Calculated properties

PBE gives cubic GaP(110) (3.9 Å film) a calculated band gap of 1.91 eV. In the lab, bulk GaP (zincblende, F-43m) shows a band gap of 2.25 eV (indirect).
PW91 gives D019 Fe3Ge (P63/mmc) a calculated band gap of 0.00 eV.
HSE06 predicts that fergusonite YNbO4 (C2/c, #15) has a calculated band gap of 5.14 eV. Measurements on it find an optical gap of 4.4 eV (at an unstated temperature, from Tauc plots of transmittance, on a single crystal).
PBE0@PBE predicts that InGaAlAs3(010) (Imm2, #44) (4.1 Å film) has a calculated band gap of 2.82 eV.